AlAsO4 (P3121), ε_[0001] = -1.6%, uniaxial | PBE | a-axis lattice constant 5.162 angstrom | c-axis lattice parameter 11.30 angstrom | density ρ 3.168 g/cm3 | mean distance to the closest neighbouring atom 1.724 angstrom | shortest bond length from As to its first coordination sphere 1.713 angstrom | first-shell As bond distance (max.) 1.717 angstrom [measured: unstrained AlAsO4 (P3121): density 3.25 g/cm³; unstrained AlAsO4 (hexagonal, P3121): a = 5.04, c = 11.24 Å]
ordered Sc0.6In0.4N (R-3m), at a pressure of 2 GPa | PBEsol | a-axis lattice constant 3.224 angstrom | c-axis lattice parameter 38.77 angstrom | density ρ 6.204 g/cm3 | mean distance to the closest neighbouring atom 2.248 angstrom | shortest bond length from Sc to its first coordination sphere 2.228 angstrom | first-shell Sc bond distance (max.) 2.259 angstrom
TiTa2W2Cr (C2/m), ε_[100] = +1.2%, uniaxial | PBEsol | a-axis lattice constant 8.806 angstrom | cell parameter along the b axis 5.172 angstrom | c-axis lattice parameter 5.075 angstrom | density ρ 14.34 g/cm3 | mean distance to the closest neighbouring atom 2.685 angstrom | shortest bond length from Ti to its first coordination sphere 2.537 angstrom
ordered HgS0.5Se0.5 (P3m1) | PBEsol | a-axis lattice constant 4.252 angstrom | c-axis lattice parameter 6.963 angstrom | density ρ 7.803 g/cm3 | mean distance to the closest neighbouring atom 2.579 angstrom | shortest bond length from Se to its first coordination sphere 2.639 angstrom | first-shell Se bond distance (max.) 2.670 angstrom
Ba2BiTaO6 (R-3), +1.6% biaxial strain in the (0001) plane | PBEsol | a-axis lattice constant 6.169 angstrom | c-axis lattice parameter 14.37 angstrom | density ρ 7.999 g/cm3 | mean distance to the closest neighbouring atom 2.180 angstrom | shortest bond length from Bi to its first coordination sphere 2.359 angstrom | first-shell Bi bond distance (max.) 2.359 angstrom
In4Al2As5Sb (Cm), -2% (100) biaxial strain | r2SCAN | a-axis lattice constant 14.24 angstrom | cell parameter along the b axis 4.191 angstrom | c-axis lattice parameter 11.85 angstrom | density ρ 5.213 g/cm3 | mean distance to the closest neighbouring atom 2.517 angstrom | shortest bond length from As to its first coordination sphere 2.431 angstrom
PbSi4C5 (R3m), ε_[0001] = -1%, uniaxial | PBE | a-axis lattice constant 3.223 angstrom | c-axis lattice parameter 39.57 angstrom | density ρ 5.311 g/cm3 | mean distance to the closest neighbouring atom 1.903 angstrom | shortest bond length from Si to its first coordination sphere 1.825 angstrom | first-shell Si bond distance (max.) 1.957 angstrom
Nb2Mo2Se5Te3 (Pm), ε_[001] = -0.8%, uniaxial | PBE+D3(BJ) | a-axis lattice constant 5.949 angstrom | cell parameter along the b axis 3.428 angstrom | c-axis lattice parameter 12.92 angstrom | density ρ 7.280 g/cm3 | mean distance to the closest neighbouring atom 2.606 angstrom | shortest bond length from Mo to its first coordination sphere 2.541 angstrom
ordered Sn0.5Ge2.5N4 (R-3m) | PBE | a-axis lattice constant 5.967 angstrom | c-axis lattice parameter 14.76 angstrom | density ρ 6.502 g/cm3 | mean distance to the closest neighbouring atom 1.966 angstrom | shortest bond length from Ge to its first coordination sphere 1.913 angstrom | first-shell Ge bond distance (max.) 2.055 angstrom
Nb3WO8 (Cmmm), at 9 GPa | r2SCAN | a-axis lattice constant 6.927 angstrom | cell parameter along the b axis 6.959 angstrom | c-axis lattice parameter 5.613 angstrom | density ρ 7.248 g/cm3 | mean distance to the closest neighbouring atom 1.971 angstrom | shortest bond length from W to its first coordination sphere 1.914 angstrom
ordered GaSe0.125S0.875 (P3m1) | PBE+D3(BJ) | a-axis lattice constant 3.610 angstrom | c-axis lattice parameter 30.96 angstrom | density ρ 4.092 g/cm3 | mean distance to the closest neighbouring atom 2.358 angstrom | shortest bond length from Ga to its first coordination sphere 2.347 angstrom | first-shell Ga bond distance (max.) 2.448 angstrom
ordered W0.5Mo0.5Te2 (P-6m2), +2% (0001) biaxial strain | rev-vdW-DF2 | a-axis lattice constant 3.606 angstrom | c-axis lattice parameter 13.95 angstrom | density ρ 8.355 g/cm3 | mean distance to the closest neighbouring atom 2.747 angstrom | shortest bond length from W to its first coordination sphere 2.749 angstrom | first-shell W bond distance (max.) 2.749 angstrom
Si3N4 (P63/m), at 15 GPa, started as P63/m | r2SCAN | a-axis lattice constant 7.465 angstrom | c-axis lattice parameter 2.858 angstrom | density ρ 3.378 g/cm3 | mean distance to the closest neighbouring atom 1.702 angstrom | d_min(Si–any atom) 1.700 angstrom [measured: Si3N4 (hexagonal, P63/m) at ambient pressure: a = 7.608, c = 2.911 Å (298 K, hexagonal form with the shorter c axis); Si3N4 (β, P63/m) at ambient pressure: density 3190 kg/m³ (theoretical pore-free density)]
MgZnHf2O6 (R3), -0.8% (0001) biaxial strain | r2SCAN | a-axis lattice constant 5.262 angstrom | c-axis lattice parameter 14.15 angstrom | density ρ 7.970 g/cm3 | mean distance to the closest neighbouring atom 2.019 angstrom | shortest bond length from Zn to its first coordination sphere 2.046 angstrom | first-shell Zn bond distance (max.) 2.277 angstrom
PbBi2Sb2Te7 (P3m1) | rev-vdW-DF2 | a-axis lattice constant 4.409 angstrom | c-axis lattice parameter 24.07 angstrom | density ρ 7.220 g/cm3 | mean distance to the closest neighbouring atom 3.115 angstrom
LaCuOS (P4/nmm), +0.5% (110) biaxial strain | PBE | a-axis lattice constant 3.998 angstrom | c-axis lattice parameter 8.598 angstrom | density ρ 6.055 g/cm3 | mean distance to the closest neighbouring atom 2.396 angstrom | shortest bond length from Cu to its first coordination sphere 2.425 angstrom | first-shell Cu bond distance (max.) 2.425 angstrom [measured: unstrained LaCuOS (P4/nmm): a = 4, c = 8.53 Å; unstrained LaCuOS (P4/nmm): density 6.14 g/cm³ (measured density)]
Ag6InSn (P4/mmm), +3% (001) biaxial strain | PBE | a-axis lattice constant 4.419 angstrom | c-axis lattice parameter 7.971 angstrom | density ρ 9.396 g/cm3 | mean distance to the closest neighbouring atom 2.971 angstrom | shortest bond length from In to its first coordination sphere 2.966 angstrom | first-shell In bond distance (max.) 3.125 angstrom
MgZn4CdO6 (P3m1) | PBE | a-axis lattice constant 3.329 angstrom | c-axis lattice parameter 16.24 angstrom | density ρ 5.265 g/cm3 | mean distance to the closest neighbouring atom 2.009 angstrom | shortest bond length from Zn to its first coordination sphere 1.979 angstrom | first-shell Zn bond distance (max.) 2.024 angstrom
Mg2Sn2Se3S (I4/mmm), at a pressure of 1 GPa | r2SCAN | a-axis lattice constant 5.731 angstrom | c-axis lattice parameter 11.31 angstrom | density ρ 4.960 g/cm3 | mean distance to the closest neighbouring atom 2.808 angstrom | average Mg-site bond length (6 nearest neighbors) 2.853 angstrom
LiNbSe3 (R-3c), at a pressure of 16 GPa | PBEsol | a-axis lattice constant 6.517 angstrom | c-axis lattice parameter 15.02 angstrom | density ρ 6.071 g/cm3 | mean distance to the closest neighbouring atom 2.344 angstrom | average Se-site bond length (3 nearest neighbors) 2.405 angstrom
Cs4Au6S5 (P31m), +1.5% uniaxial strain along [0001] | PBEsol | a-axis lattice constant 10.19 angstrom | c-axis lattice parameter 5.404 angstrom | density ρ 6.402 g/cm3 | mean distance to the closest neighbouring atom 2.621 angstrom | shortest bond length from S to its first coordination sphere 2.299 angstrom | first-shell S bond distance (max.) 2.305 angstrom [measured: unstrained Cs4Au6S5 (P31m): a = 10.243, c = 5.29 Å (diffraction)]
IrMn (C2/m), -0.75% biaxial strain in the (001) plane | PBEsol | a-axis lattice constant 4.578 angstrom | cell parameter along the b axis 2.663 angstrom | c-axis lattice parameter 4.489 angstrom | density ρ 15.96 g/cm3 | mean distance to the closest neighbouring atom 2.600 angstrom | shortest bond length from Ir to its first coordination sphere 2.600 angstrom
19H-SiC, ε_[0001] = +1.5%, uniaxial | PBEsol | a-axis lattice constant 3.076 angstrom | c-axis lattice parameter 48.59 angstrom | density ρ 3.177 g/cm3 | mean distance to the closest neighbouring atom 1.889 angstrom | shortest bond length from C to its first coordination sphere 1.889 angstrom | first-shell C bond distance (max.) 1.916 angstrom [measured: unstrained SiC (19H, P3m1): a = 3.08, c = 47.85 Å; unstrained SiC (moissanite, P63mc): density 3.22 g/cm³ (single crystal)]
Mo4Fe2C (Fd-3m) | PBE | a-axis lattice constant 11.32 angstrom [measured: a = 11.26 Å]
wurtzite BP, -2% (0001) biaxial strain | PBE | a-axis lattice constant 3.134 angstrom | c-axis lattice parameter 5.316 angstrom | density ρ 3.068 g/cm3 | mean distance to the closest neighbouring atom 1.933 angstrom | shortest bond length from P to its first coordination sphere 1.933 angstrom | first-shell P bond distance (max.) 1.978 angstrom [measured: unstrained BP (sphalerite, F-43m): density 2.9 g/cm³ (low-temperature form)]
CuInO2 (P4mm) | PBE | a-axis lattice constant 3.996 angstrom | c-axis lattice parameter 3.294 angstrom | density ρ 6.641 g/cm3 | mean distance to the closest neighbouring atom 2.073 angstrom | shortest bond length from O to its first coordination sphere 2.013 angstrom | first-shell O bond distance (max.) 2.253 angstrom
Ti2Nb2VN5 (R3m), +1.5% biaxial strain in the (0001) plane | LDA | a-axis lattice constant 3.022 angstrom | c-axis lattice parameter 36.38 angstrom | density ρ 6.970 g/cm3 | mean distance to the closest neighbouring atom 2.106 angstrom | shortest bond length from V to its first coordination sphere 2.064 angstrom | first-shell V bond distance (max.) 2.085 angstrom
WMo3S5Se3 (Pm), +3% uniaxial strain along [010] | PBE+D3(BJ) | a-axis lattice constant 5.496 angstrom | cell parameter along the b axis 3.294 angstrom | c-axis lattice parameter 12.36 angstrom | density ρ 6.450 g/cm3 | mean distance to the closest neighbouring atom 2.426 angstrom | shortest bond length from S to its first coordination sphere 2.386 angstrom
BAlSb2 (R3m), -0.5% biaxial strain in the (0001) plane | PBE | a-axis lattice constant 4.028 angstrom | c-axis lattice parameter 20.45 angstrom | density ρ 4.877 g/cm3 | mean distance to the closest neighbouring atom 2.401 angstrom | shortest bond length from Al to its first coordination sphere 2.580 angstrom | first-shell Al bond distance (max.) 2.695 angstrom
Ba2SrTi3O9 (Pmm2), ε_[001] = -2.4%, uniaxial | PBE | a-axis lattice constant 3.996 angstrom | cell parameter along the b axis 11.98 angstrom | c-axis lattice parameter 4.048 angstrom | density ρ 5.566 g/cm3 | mean distance to the closest neighbouring atom 2.092 angstrom | shortest bond length from Sr to its first coordination sphere 2.694 angstrom
CdZnW2O8 (P2), ε_[010] = +1%, uniaxial | PBEsol | a-axis lattice constant 4.822 angstrom | cell parameter along the b axis 5.901 angstrom | c-axis lattice parameter 4.991 angstrom | density ρ 7.875 g/cm3 | mean distance to the closest neighbouring atom 1.895 angstrom | shortest bond length from Cd to its first coordination sphere 2.205 angstrom
ordered Sn0.5Si0.5O2 (Cmmm), +3% (001) biaxial strain | PBEsol | a-axis lattice constant 6.464 angstrom | cell parameter along the b axis 6.630 angstrom | c-axis lattice parameter 2.903 angstrom | density ρ 5.627 g/cm3 | mean distance to the closest neighbouring atom 1.867 angstrom | shortest bond length from Si to its first coordination sphere 1.822 angstrom